Computed values

We ran DFT-PBE on a two-dimensional structure of ordered W₀.₅Mo₀.₅Se₂ and found that its directionally averaged hole effective mass (harmonic mean) is 0.536 m0.
We ran DFT-PBEsol on LiSrGaP2 (I-4m2) (+1% uniaxial strain along [110]) and found that its strain energy per atom is 0.456 meV per atom and its uniaxial tensile stress (negative in compression) is 0.797 GPa.
We ran PBE+U on dicopper selenide (Pn3̄m) and found that its Hill-averaged Poisson ratio is 0.476, its longitudinal wave speed cL in a polycrystal is 3.156 km/s, its isotropic aggregate VS is 0.678 km/s and its Debye temperature ΘD from the average sound velocity is 79.75 K. In the lab, Cu2Se (α, Fm-3m) shows a Debye temperature of 235 K.
We ran DFT-PBEsol on DyTaO4 (P2/c) (remark: not the ground state) and found that its magnetization M is 0.8 μB/atom.
We ran PBE+D3(BJ) on W₃MoS₆Te₂ (Pm) (+1.5% equibiaxial strain in (001), other strain components zero) and found that its me* is 0.66 m0.
When Hf3Mo3CN5 (P3m1) is calculated with DFT-PBE, the calculated Eg is 0.0 eV.
When AlB₂N₃ (Cm) (-1% uniaxial deformation along [001]) is calculated with HSE06@PBE, the calculated minimum direct band gap is 4.577 eV.
We ran PET-OMAD-S (machine-learned potential) on Nb₆BC₃ (Amm2) and found that its volume is 12 Å³/atom.
When ordered Hf₀.₅Zr₀.₅Se₂ (P4̄m2) is calculated with PET-OMAD-S (machine-learned potential), the lowest zone-center optical phonon frequency (negative if imaginary) is -49.07 cm⁻¹.
We ran DFT-PBE on MgO (Pm-3n) and found that its energy relative to the rock-salt phase is 132.3 meV per atom.
We ran PET-OMAD-S (machine-learned potential) on M'-type yttrium orthotantalate (-0.5% uniaxial deformation along [010]) and found that its strain energy per atom is 0.138 meV per atom and its uniaxial tensile stress (negative in compression) is -0.756 GPa.
When Sc3PTe7 (R3m) (at 4 GPa) is calculated with DFT-PBE, the D(E) averaged from about 0.4 eV below to about 0.4 eV above EF is 0.405 states/eV per atom.
When CoPd₃Ge₂Si₂ (Pm) is calculated with DFT-PBEsol, the volume is 14 Å³/atom.
When Cu₂InAlO₄ (P3̄m1) (-1.5% uniaxial deformation along [0001], cell otherwise fixed) is calculated with DFT-HSE06, the calculated Eg is 2.1 eV.
We ran PBE+U on FeNi₃Zn₃O₈ (R3̄m) and found that its magnetization M is 0.1 μB/atom.
We ran HSE03 on a two-dimensional structure of tin(II) selenide (biaxial strain ε∥ = -2%) (remark: doubtful: the k-points may have missed a band edge, or a crossing of bands) and found that its electron affinity (EA) is 3.1 eV.
When ordered AlSe₀.₆₂₅S₀.₃₇₅ (Pm) is calculated with GLLB-SC (remark: doubtful), the me* is 0.51 m0.
We ran DFT-r2SCAN on NbMoPt₂ (Pm) ((001) plane strained biaxially by +2%) and found that its volume is 16 Å³/atom.
When tetragonal BiOCl (P4/nmm) (at 4 GPa) is calculated with LDA (VWN), the calculated Eg is 2.6 eV. Experimentally, BiOCl (P4/nmm) at ambient pressure has a band gap of 3.19 eV.
We ran HSE06@PBE on zirconium disulphide (Pca2₁) (+1.5% uniaxial deformation along [100]) and found that its calculated Eg is 1.8 eV. Experiment gives unstrained ZrS2 (1T, P-3m1) a band gap of 1.7 eV.
When fcc cobalt metal is calculated with DFT-PBEsol, the volume is 10 Å³/atom. As measured, it has a volume of 11.13 Å³/atom (diffraction).
When NbMoS3Se (P3m1) is calculated with GFN1-xTB (tight binding), the volume is 17 Å³/atom.
When gallium orthotantalate (Cmc2₁) ((010) plane strained biaxially by +2%) is calculated with DFT-PBE, the a is 3.802 angstrom, the unit-cell edge length b is 15.84 angstrom, the unit-cell parameter c is 5.275 angstrom, the crystallographic density Dx is 6.577 g/cm^3, the average nearest-neighbor distance is 1.912 angstrom and the minimum first-shell distance around Ga is 1.876 angstrom.
When La₂NCl₃ (Ibam) ((001) plane strained biaxially by +0.5%) is calculated with DFT-PBEsol, the a is 6.855 angstrom, the unit-cell edge length b is 13.76 angstrom, the unit-cell parameter c is 6.054 angstrom, the crystallographic density Dx is 4.631 g/cm^3, the average nearest-neighbor distance is 2.625 angstrom and the minimum first-shell distance around Cl is 2.879 angstrom. When La2NCl3 (Ibam) is measured, a = 13.758, b = 6.922, c = 6.185 Å (on the paper's own axes).